{"compound": "VCoGe", "space_group": "No. 129", "method": "HSE06", "calculated bandgap [eV]": 0.00}
{"compound": "LaBiAl2O6", "space_group": "No. 123", "system": "on the lattice of LaLuAl2O6", "method": "HSE06", "calculated bandgap [eV]": 4.51}
{"compound": "TlGaTe2", "space_group": "No. 40", "method": "HSE06", "calculated bandgap [eV]": 1.38, "lab value": "TlGaTe2 (I4/mcm): band gap = 0.84 eV (thermal gap from electrical transport)"}
{"compound": "wurtzite BeO", "space_group": "No. 186", "system": "+5.4% shear strain between [11-20] and [1-100]", "method": "TASK", "calculated bandgap [eV]": 9.83, "lab value": "unstrained BeO (P63mc): band gap = 10.6 eV"}
{"compound": "ZrSeTe", "space_group": "No. 12", "system": "+0.8% uniaxial strain along [010]", "method": "HSE06+D3(BJ)", "remark": "doubtful", "calculated bandgap [eV]": 0.29}
{"compound": "GeSn2Zn3O6", "space_group": "No. 99", "system": "at 2 GPa", "method": "LDA", "calculated bandgap [eV]": 1.48}
{"compound": "chalcopyrite AgGaTe2", "system": "+1% biaxial strain in the (001) plane", "method": "r²SCAN0", "calculated bandgap [eV]": 1.99, "lab value": "unstrained AgGaTe2 (chalcopyrite, I-42d): band gap = 1.32 eV (298 K, direct)"}
{"compound": "NaC9H7O7", "space_group": "No. 2", "system": "-0.5% uniaxial strain along [001]", "method": "r²SCAN+D3(BJ)", "calculated bandgap [eV]": 3.47}
{"compound": "beta-Co", "system": "spins parallel", "method": "LDA", "calculated bandgap [eV]": 0.00, "lab value": "Co (A1, Fm-3m): band gap = 0 eV (metallic, no gap)"}
{"compound": "Si2H12B2N2", "space_group": "No. 14", "method": "DD-RSH-CAM", "calculated bandgap [eV]": 6.94}
{"compound": "Sn2Zn2SeTe3", "space_group": "P3m1", "method": "LDA", "calculated bandgap [eV]": 0.53}
{"compound": "Fe2NiSn3", "space_group": "No. 65", "method": "PBEsol+SOC", "calculated bandgap [eV]": 0.00}
{"compound": "Bi5SbS4Te5", "space_group": "No. 156", "system": "+1% biaxial strain in the (0001) plane", "method": "r²SCAN+D3(BJ)", "calculated bandgap [eV]": 0.35}
{"compound": "VCrAs2", "space_group": "No. 26", "method": "HSE06", "calculated bandgap [eV]": 0.00}
{"compound": "Ni5BiIn9", "space_group": "No. 157", "method": "BEEF-vdW", "calculated bandgap [eV]": 0.00}
{"compound": "Sc4SnSe3", "space_group": "No. 65", "method": "r2SCAN", "calculated bandgap [eV]": 0.00}
{"compound": "Cs2NbCl4I2", "space_group": "No. 139", "method": "PBEsol", "calculated bandgap [eV]": 0.00}
{"compound": "Pb7S3SeTe3", "space_group": "R3m", "method": "vdW-DF-C09", "calculated bandgap [eV]": 0.41}
{"compound": "AuAlS2", "space_group": "No. 122", "method": "LDA", "calculated bandgap [eV]": 0.71}
{"compound": "Sr2Cu2O5", "space_group": "No. 55", "system": "-2.4% uniaxial strain along [100]", "method": "HSE06", "remark": "doubtful", "calculated bandgap [eV]": 0.40}
{"compound": "HfTaNb2S8", "space_group": "C2/m", "system": "+1% biaxial strain in the (100) plane", "method": "HSE06+D3(BJ)", "calculated bandgap [eV]": 0.00}
{"compound": "NbMoS4", "space_group": "No. 160", "system": "+4.5% shear strain between [11-20] and [1-100]", "method": "GFN1-xTB (tight binding)", "calculated bandgap [eV]": 0.00}
{"compound": "Cu3SbS4", "space_group": "No. 215", "method": "SOGGA", "calculated bandgap [eV]": 0.00, "lab value": "Cu3SbS4 (famatinite, I-42m): band gap = 0.74 eV (298 K)"}
{"compound": "B6NP4As", "space_group": "No. 156", "method": "LDA", "calculated bandgap [eV]": 0.37}